[the RPA on formation and cohesion (on PBEsol's orbitals)] Heusler Au2ZrIn (Fm-3m): RPA cohesive energy = 4.21 eV/atom
[r²SCAN+rVV10] trigonal H6ScTh2 (P-3m1): compression modulus = 90 GPa
[PBEsol] LiGaSnF6 (Pc): V/N = 13.6 Å³ per atom
[HSE06] vacancy-ordered double perovskite rubidium hexabromoplatinate (Fm-3m): calculated energy band gap = 2.08 eV
[PBE] orthorhombic ClScTe (Pmmn): net spin moment = 0.00 μB/atom
[r²SCAN+U] trigonal MnO6SrTe (P312): net spin moment = 0.00 μB/atom
[HSE06] orthorhombic IrPSi (Pmn2_1): calculated energy band gap = 0.48 eV
[r2SCAN] monoclinic Cs2GdInO4 (P2_1): V/N = 22.8 Å³ per atom
[r2SCAN] Na2CuFeO4 (P21/m): net spin moment = 0.00 μB/atom
[vdW-DF-cx] monoclinic Br2NbSe2 (C2/m): V/N = 25.2 Å³ per atom; vs measured: volume 25.58 Å³/atom (293 K, diffraction)
[r2SCAN] orthorhombic palladium tetrafluoride (Fdd2): compression modulus = 40 GPa
[r2SCAN] monoclinic Hf2LuO8Ta (C2): mass per unit volume = 10.14 g/cc, E_hull (compound itself excluded from the hull) = 55 meV per atom, crystal binding energy relative to isolated atoms = 7.59 eV/atom
[r²SCAN+D4] orthorhombic CdSeO3·H2O (Ama2): calculated energy band gap = 4.64 eV
[r²SCAN+rVV10] tetragonal BCsLi2P2 (I4/mmm): formation energy = -0.60 eV/atom
[r²SCAN+rVV10] monoclinic Br5CuHg2 (Cm): formation energy = -0.47 eV/atom
[r2SCAN] NaMnS2 (I-42d): E_hull (compound itself excluded from the hull) = 126 meV per atom
[PBE0] Rb2Ba(CO3)2 (R-3m): net spin moment = 0.00 μB/atom
[r2SCAN] inverse spinel magnesium indium oxide (Imma): V/N = 12.5 Å³ per atom
[r2SCAN] trigonal Li2Nb7O11 (P-3m1): formation energy = -2.50 eV/atom
[r²SCAN linear response] monoclinic CaFe2S4 (C2/c), transition: Néel: Weiss constant θ from linear-response Jij = -1832 K, magnon bandwidth from linear-response theory = 209 meV, spin-wave speed c from linear-response exchange parameters = 87.3 km s⁻¹
[derived from G0W0 with the Bethe-Salpeter equation (from r²SCAN)] rhombohedral ordered YOBr0.5Cl0.5 (R3m): calculated abs(Eg,opt − 5.2 eV) = 0.37 eV
[r²SCAN+rVV10] trigonal ClMnNZn (P3m1): largest atom-resolved magnetic moment = 3.61 Bohr magnetons, volume magnetization μ0M = 0.00 T, modulus of the electron spin polarization P(EF) = 10 %, energy of the lowest non-ferromagnetic order relative to the ferromagnetic state = -422 meV per magnetic atom
[r²SCAN+U+rVV10] monoclinic C2MnO4 (P2_1/c): largest atom-resolved magnetic moment = 4.23 Bohr magnetons, volume magnetization μ0M = 0.00 T, energy of the lowest non-ferromagnetic order relative to the ferromagnetic state = -9 meV per magnetic atom
[PBE] Tl3FeCl5 (I4/mcm): mass per unit volume = 5.15 g/cc, E_hull (compound itself excluded from the hull) = 20 meV per atom, crystal binding energy relative to isolated atoms = 2.96 eV/atom
[r2SCAN] triclinic Pd3S4Se2 (P-1): first-step O2 uptake by mass = 10.6 %
[r2SCAN] orthorhombic Co3Cs2Se4 (Ibam): V/N = 27.8 Å³ per atom
[rev-vdW-DF2] tetragonal Br2Cu3O4Ra2 (I4/mmm): V/N = 22.0 Å³ per atom
[r²SCAN+rVV10] Pb(OH)Cl (Pnma): net spin moment = 0.00 μB/atom
[r²SCAN+U] orthorhombic AsCoO4 (Pmn2_1): V/N = 10.9 Å³ per atom
[r2SCAN] hexagonal AlCa3 (P6_3/mmc): V/N = 31.8 Å³ per atom
[HSE06] OsS2Br6 (C2/c): calculated minimum direct band gap = 2.22 eV
[r2SCAN] rhombohedral Ba2MoO6Ta (R-3m): calculated energy band gap = 0.68 eV